Simulation summary

EAM (force field) run on Zr2PdAu3Al2 [P3m1] finished: Voigt–Reuss–Hill shear modulus = 14.05 GPa, Hill-averaged Young's modulus = 40.25 GPa, c11 = 108.3 GPa, c12 = 96.85 GPa, c13 = 77.68 GPa, c33 = 179.0 GPa
LDA run on RbAlPH [P6_3mc], +1.5% biaxial strain in the (0001) plane finished: mean atomic volume = 21.0 Å³ per atom
r²SCAN run on Ga2Al3As3Sb2 [Imm2], +3% biaxial strain in the (001) plane, other dimensions held (remark: without LO-TO splitting) finished: highest phonon wavenumber at q = 0 (without LO–TO splitting) = 345 1/cm
HSEsol run on MgCdSTe [P3m1] (remark: without LO-TO splitting) finished: highest phonon wavenumber at q = 0 (without LO–TO splitting) = 353 1/cm
GGA-PBEsol run on CsCuSe [Cmcm] finished: bulk modulus B = 16 GPa
TPSS run on BaCaN4 [C2] finished: calculated electronic band gap = 0.00 eV
HISS run on hexagonal VSi2, +2% biaxial strain in the (11-20) plane finished: mean atomic volume = 12.5 Å³ per atom; vs measured: unstrained VSi2 (P6422): volume 12.82 Å³/atom (diffraction)
HSE run on Na2HgSiS4 [I-42m], on the lattice of Na2HgSiSe4 (remark: without LO-TO splitting) finished: highest phonon wavenumber at q = 0 (without LO–TO splitting) = 476 1/cm
r2SCAN-L run on Sn3SiGe4 [Amm2], +1% biaxial strain in the (100) plane, other dimensions held finished: calculated electronic band gap = 0.00 eV
GGA-PBEsol run on YScNi4Ga2 [P-6m2] finished: bulk modulus B = 116 GPa
GGA-PBEsol run on Al2GeTe [I-42d], +2.25% shear strain between [100] and [001] finished: strain energy = 1.533 meV/atom, stress in shear = 0.822 GPa
r²SCAN run on Ca2HgO3 [R-3m] finished: lowest Γ-point phonon frequency excluding acoustic modes (imaginary reported as negative) = 93.91 1/cm, average lattice thermal conductivity at 300 K = 10.23 W/(m·K), phonon thermal conductivity κph in the plane normal to c at 300 K = 9.960 W/(m·K), κph ∥ c at 300 K = 10.77 W/(m·K), direction-averaged lattice contribution to the thermal conductivity at 300 K with every element isotopically pure = 10.39 W/(m·K)